Simulation summary

compound	symmetry	case	theory	volume [Å³ per atom]	measured
SnGe6Si	R3m	-1% biaxial strain in the (11-20) plane	DFT (PBEsol)	23.5	-
HfZrW₂Si₂	P-62m, hexagonal	-	DFT (PBE)	16.7	-
RbKCa₂F₆	Fm-3m, cubic	-	r2SCAN meta-GGA	17.5	-
tetragonal PbO	-	-	PBE+D3(BJ)	20.2	volume 19.83 Å³/atom (295 K, diffraction)
body-centered cubic Nb	-	-	DFT (PBE)	18.1	volume 18.07 Å³/atom (diffraction)
L21 ZrCu₂Al	-	-	MS2	14.7	-
GeHfO₃	Amm2, orthorhombic	-	MACE-MPA-0 (machine-learned potential)	14.2	-
Ru₂CoNi	P2/m, monoclinic	-	PET-OMat-S (machine-learned potential)	12.8	-
Ba₂ZrPbO₆	P4/mmm, tetragonal	-	vdW-DF-C09	15.4	-
MoReS4	Cm	-1.2% uniaxial strain along [010]	PBE+D3(BJ)	17.0	-
fluorite TiO₂	Fm-3m, cubic	-	optB88-vdW	9.4	TiO2 (P42/mnm): volume 10.39 Å³/atom (300 K, diffraction)
AgInS2	Pmm2	-	PET-OMAD-S (machine-learned potential)	23.9	AgInS2 (R-3m): volume 19.76 Å³/atom (diffraction)
BiScAl2O6	I-42m	at 4 GPa	PET-OMat-S (machine-learned potential)	10.1	-
GeSi₇	Amm2, orthorhombic	at 1.5 GPa	PET-OMat-S (machine-learned potential)	20.4	-
Cd₂Hg₃ZnTe₆	P3m1, trigonal	P3m1 order with 20% unlike pairs	r2SCAN meta-GGA	34.3	-
LuNi₂B₂C	I4/mmm, tetragonal	+1% biaxial strain in the (110) plane	PET-OMat-S (machine-learned potential)	10.7	-